Simulation summary

Crystal	Symmetry	Case	Method	Remark	Result	expt.
ScVH₂	Pmmm	-	DFT (PBE)	-	ΔEf -0.21 eV atom⁻¹	-
wolframite-type ScNbO4	P2/c	+2% biaxial strain in the (001) plane, other dimensions held	rSCAN	-	me* 1.66 m_e	-
WMo3S8	Pmm2	+3% biaxial strain in the (010) plane	GFN1-xTB (tight binding)	doubtful: it relaxed to a cell whose proportions differ from the given one's by over 8%	hole eff. mass (directional harmonic avg.) 0.855 m_e; E_strained − E_unstrained 18.72 meV atom⁻¹; mean biaxial stress (tension positive) 5.418 GPa	-
ZrSi2	Cmcm	+1% biaxial strain in the (001) plane	vdW-DF2	-	volume 18.4 Å3/atom	unstrained ZrSi2 (Cmcm): volume = 16.79 Å³/atom (diffraction)
TiSiO4	P21/c	on the lattice of SnSiO4	TASK	-	calculated Eg 2.16 eV	-
Sr3Fe2TeO9	P-3m1	-	DFT (r2SCAN)	-	max. atomic spin moment ms 3.960 μB	-
ordered Sc₀.₂₅In₀.₇₅N	Pm3̄m	[111] axis strained uniaxially by -2.4%	PET-MAD-S 1.6 (machine-learned potential)	-	volume 12.1 Å3/atom	-
cubic lead titanate	Pm3̄m	P = 4 GPa	WC	-	hole eff. mass (directional harmonic avg.) 0.403 m_e	-